ZnCuPt2 in I4/mmm, #139 by r2SCAN → formation energy -0.42 eV per atom
TlMgSm in P-62m, #189 by r2SCAN (remark: 4f moments left out) → net magnetic moment 0.00 μB per atom
MnFe2O4 in Pmma by r2SCAN → volume 10.7 Å³ per atom [measured: MnFe2O4 (Fd-3m): volume 10.96 Å³/atom (diffraction)]
HfFeF6 in Immm, #71 by harmonic phonons (r2SCAN+U, with PBE+U's Born charges) → lowest optical phonon at Γ (negative if imaginary) by r2SCAN+U -27 cm⁻¹, highest phonon at Γ without the LO shift by r2SCAN+U 665 cm⁻¹, lowest phonon among the waves that double the cell (negative if imaginary) by r2SCAN+U -187 cm⁻¹, most imaginary phonon (negative, or 0 if there is none) by r2SCAN+U -187 cm⁻¹, top of the phonon spectrum by r2SCAN+U 665 cm⁻¹
V2Be2RbCsO8 in P-3m1, #164 by r2SCAN+rVV10 → calculated band gap 3.57 eV
potassium hexafluorotantalate(V) in Fm-3m, #225 by PBE0 → calculated least direct gap 9.63 eV, density 2.89 g/cm³
PbAgSbS3 in P21/c, #14 by r2SCAN → net magnetic moment 0.00 μB per atom
L10 PdNi by PBE → largest atomic moment 0.83 μB, magnetisation 0.48 T, size of the spin polarisation at Fermi level 80 %, lead of parallel spins over the best other order 58 meV per magnetic atom
Hg8NbTi in Pm-3m, #221 by r2SCAN → volume 28.2 Å³ per atom
CaScO3 in Pnma by r2SCAN → net magnetic moment 0.00 μB per atom
CoHfB4 in Cmmm, #65 by r2SCAN → largest atomic moment 0.38 μB, magnetisation 0.00 T, size of the spin polarisation at Fermi level 0.0 %, lead of parallel spins over the best other order -1 meV per magnetic atom
BaHgC2O6 in R-3, #148 by r2SCAN+rVV10 → density 5.34 g/cm³, energy above competing phases 44 meV/atom, cohesive energy 5.28 eV/atom